DFT results

Ni₅Cu [Cm, no. 8] by PBE → density ρ 8.919 g/cm³, average nearest-neighbor distance 2.482 Å, length of lattice vector a 9.270 Å, unit-cell parameter b 2.494 Å, c 5.972 Å, angle between the a and c axes of the conventional cell 105.7 deg
HfSnSe₄ [P2/m, no. 10] by PBE+D3(BJ) → density ρ 6.739 g/cm³, average nearest-neighbor distance 2.689 Å, mean interatomic distance between tin and its 6 nearest neighbouring atoms 2.736 Å, mean interatomic distance between hafnium and its 6 nearest neighbouring atoms 2.683 Å
Ga₅Sb₂P₂As [P1, no. 1] by PBE → density ρ 4.897 g/cm³, average nearest-neighbor distance 2.461 Å, length of lattice vector a 5.832 Å, unit-cell parameter b 7.115 Å, c 7.151 Å, mean interatomic distance between phosphorus and its 4 nearest neighbouring atoms 2.413 Å
AlB₃N₂As₂ [Imm2, no. 44] by r²SCAN → density ρ 3.151 g/cm³, average nearest-neighbor distance 1.763 Å, length of lattice vector a 3.073 Å, unit-cell parameter b 16.61 Å, c 4.901 Å, mean interatomic distance between arsenic and its 3 nearest neighbouring atoms 1.952 Å
In₂Te₂S [Cm, no. 8] by PBE → density ρ 4.954 g/cm³, average nearest-neighbor distance 2.663 Å, length of lattice vector a 14.31 Å, unit-cell parameter b 4.259 Å, c 6.190 Å, angle between the a and c axes of the conventional cell 113.3 deg
Ge₂ScBi₃Se₄Te₄ [Pmm2, no. 25] by PBE → density ρ 6.250 g/cm³, average nearest-neighbor distance 2.835 Å, length of lattice vector a 5.941 Å, unit-cell parameter b 6.039 Å, c 12.17 Å, mean interatomic distance between scandium and its 6 nearest neighbouring atoms 2.933 Å
YSc₃AlN₅ [Imm2, no. 44] by PBE → density ρ 4.575 g/cm³, average nearest-neighbor distance 2.203 Å, length of lattice vector a 3.175 Å, unit-cell parameter b 4.606 Å, c 15.93 Å, mean interatomic distance between scandium and its 6 nearest neighbouring atoms 2.268 Å
NaLaHfSnO₆ [I-4, no. 82] by r²SCAN → density ρ 7.074 g/cm³, length of lattice vector a 5.643 Å, mean interatomic distance between hafnium and its 6 nearest neighbouring atoms 2.056 Å, mean interatomic distance between tin and its 6 nearest neighbouring atoms 2.053 Å
RhCo₃Ni [Imm2, no. 44] by PBEsol → density ρ 10.08 g/cm³, average nearest-neighbor distance 2.418 Å, length of lattice vector a 2.529 Å, unit-cell parameter b 3.502 Å, c 12.59 Å, mean interatomic distance between cobalt and its 12 nearest neighbouring atoms 2.491 Å
CdSnAsP [I2₁2₁2₁, no. 24] by r²SCAN → density ρ 5.202 g/cm³, average nearest-neighbor distance 2.568 Å, length of lattice vector a 6.001 Å, unit-cell parameter b 6.063 Å, c 11.83 Å, mean interatomic distance between phosphorus and its 4 nearest neighbouring atoms 2.562 Å
Te₅Se [P1, no. 1] by PBEsol → density ρ 6.552 g/cm³, average nearest-neighbor distance 2.796 Å, length of lattice vector a 4.241 Å, unit-cell parameter b 7.177 Å, c 7.224 Å, mean interatomic distance between tellurium and its 2 nearest neighbouring atoms 2.854 Å
Al₂SbP [Cm, no. 8] by PBE → density ρ 3.422 g/cm³, average nearest-neighbor distance 2.464 Å, length of lattice vector a 7.163 Å, unit-cell parameter b 12.44 Å, c 7.147 Å, angle between the a and c axes of the conventional cell 109.1 deg
Sn₃SiGe₄ [P-43m, no. 215] by PBEsol → density ρ 5.285 g/cm³, average nearest-neighbor distance 2.516 Å, length of lattice vector a 5.963 Å, mean interatomic distance between silicon and its 4 nearest neighbouring atoms 2.448 Å, mean interatomic distance between tin and its 4 nearest neighbouring atoms 2.629 Å
Sc₈CuAg₃Al₄ [Pm-3m, no. 221] by LDA → density ρ 4.801 g/cm³, average nearest-neighbor distance 2.855 Å, length of lattice vector a 6.662 Å, mean interatomic distance between copper and its 8 nearest neighbouring atoms 2.826 Å, mean interatomic distance between silver and its 8 nearest neighbouring atoms 2.905 Å
Cs2BrCl [Fm-3m] by PBEsol → density ρ 4.410 g/cm³, average nearest-neighbor distance 3.599 Å, length of lattice vector a 8.311 Å, mean interatomic distance between bromine and its 8 nearest neighbouring atoms 3.599 Å, mean interatomic distance between chlorine and its 8 nearest neighbouring atoms 3.599 Å
Cd₈Te₃SSe₄ [R3m, no. 160] by PBEsol → density ρ 5.651 g/cm³, average nearest-neighbor distance 2.640 Å, length of lattice vector a 8.784 Å, c 21.50 Å, mean interatomic distance between sulfur and its 4 nearest neighbouring atoms 2.572 Å, mean interatomic distance between tellurium and its 4 nearest neighbouring atoms 2.773 Å
Tl₃VSe₂S₂ [Fmm2, no. 42] by PBEsol → density ρ 6.856 g/cm³, average nearest-neighbor distance 2.501 Å, length of lattice vector a 10.38 Å, unit-cell parameter b 10.92 Å, c 7.574 Å, average nearest-neighbor distance for selenium atoms 2.285 Å
Ge₃CSi₁₂ [Pm, no. 6] by PBEsol → density ρ 3.083 g/cm³, average nearest-neighbor distance 2.244 Å, length of lattice vector a 6.551 Å, unit-cell parameter b 3.778 Å, c 12.53 Å, angle between the a and c axes of the conventional cell 100.0 deg
antiferrodistortive SrTiO₃ by PBE → density ρ 4.984 g/cm³, average nearest-neighbor distance 2.114 Å, length of lattice vector a 5.564 Å, c 7.900 Å, mean interatomic distance between titanium and its 6 nearest neighbouring atoms 1.974 Å [measured: a = 5.511, c = 7.796 Å (diffraction); SrTiO3 (Pm-3m): density = 5.12 g/cm³ (293 K)]
Y₄P₂Se₃ [P-6m2, no. 187] by r²SCAN → density ρ 4.463 g/cm³, average nearest-neighbor distance 2.811 Å, length of lattice vector a 8.496 Å, c 3.895 Å, mean interatomic distance between phosphorus and its 6 nearest neighbouring atoms 3.132 Å
Hf2TiZr3N4 [Cm] by PBEsol → density ρ 9.034 g/cm³, average nearest-neighbor distance 2.164 Å, length of lattice vector a 15.52 Å, unit-cell parameter b 3.195 Å, c 5.450 Å, angle between the a and c axes of the conventional cell 91.81 deg
RbNaO2 [Pmmn] by r²SCAN → density ρ 3.366 g/cm³, average nearest-neighbor distance 2.063 Å, length of lattice vector a 3.833 Å, unit-cell parameter b 5.439 Å, c 19.95 Å, mean interatomic distance between sodium and its 6 nearest neighbouring atoms 2.454 Å
Mg₂SnSiN₄ [Pm, no. 6] by PBE → density ρ 4.132 g/cm³, average nearest-neighbor distance 1.888 Å, average nearest-neighbor distance for silicon atoms 1.665 Å, average nearest-neighbor distance for tin atoms 1.996 Å
NiPdMn₂ [I4/mmm, no. 139] by PBEsol (remark: not the ground state) → density ρ 8.642 g/cm³, average nearest-neighbor distance 2.590 Å, length of lattice vector a 4.028 Å, c 6.514 Å, mean interatomic distance between nickel and its 8 nearest neighbouring atoms 2.590 Å, mean interatomic distance between palladium and its 8 nearest neighbouring atoms 2.590 Å
LaSiGeTaO₈ [I-4m2, no. 119] by PBEsol → density ρ 6.204 g/cm³, average nearest-neighbor distance 1.792 Å, length of lattice vector a 6.929 Å, c 6.116 Å, mean interatomic distance between silicon and its 4 nearest neighbouring atoms 1.665 Å, mean interatomic distance between germanium and its 4 nearest neighbouring atoms 1.752 Å
α-CsHF₂ by PBEsol → density ρ 3.985 g/cm³, average nearest-neighbor distance 1.627 Å, length of lattice vector a 6.103 Å, c 7.693 Å, mean interatomic distance between cesium and its 8 nearest neighbouring atoms 3.062 Å [measured: density = 3.86 g/cm³, a = 6.14, c = 7.84 Å (α, 313 K)]
Hf₃SnGe₂Si₂O₁₆ [P1, no. 1] by PBEsol → density ρ 3.526 g/cm³, average nearest-neighbor distance 1.725 Å, length of lattice vector a 8.088 Å, unit-cell parameter b 8.093 Å, c 9.815 Å, mean interatomic distance between tin and its 4 nearest neighbouring atoms 1.937 Å
InGa2AlP4 [Pm] by PBEsol → density ρ 3.926 g/cm³, average nearest-neighbor distance 2.376 Å, length of lattice vector a 6.444 Å, unit-cell parameter b 3.909 Å, c 6.803 Å, angle between the a and c axes of the conventional cell 90.06 deg
K₃NbSe₄ [R3c, no. 161] by r²SCAN → density ρ 3.349 g/cm³, average nearest-neighbor distance 2.753 Å, length of lattice vector a 11.76 Å, c 13.06 Å, mean interatomic distance between niobium and its 4 nearest neighbouring atoms 2.413 Å
W₃Au [Fm-3m, no. 225] by r²SCAN (remark: doubtful) → density ρ 19.00 g/cm³
tetragonal AgInS₂ by PBE → density ρ 4.720 g/cm³, average nearest-neighbor distance 2.525 Å, length of lattice vector a 5.926 Å, c 11.49 Å, mean interatomic distance between sulfur and its 4 nearest neighbouring atoms 2.541 Å [measured: density = 5 g/cm³ (chalcopyrite, X-ray), a = 5.828, c = 11.19 Å (chalcopyrite, L.T., 298 K)]
BaSrAl₄Ga₄ [C2/m, no. 12] by PBE → density ρ 4.537 g/cm³, average nearest-neighbor distance 2.802 Å, length of lattice vector a 12.10 Å, unit-cell parameter b 4.462 Å, c 8.918 Å, angle between the a and c axes of the conventional cell 111.6 deg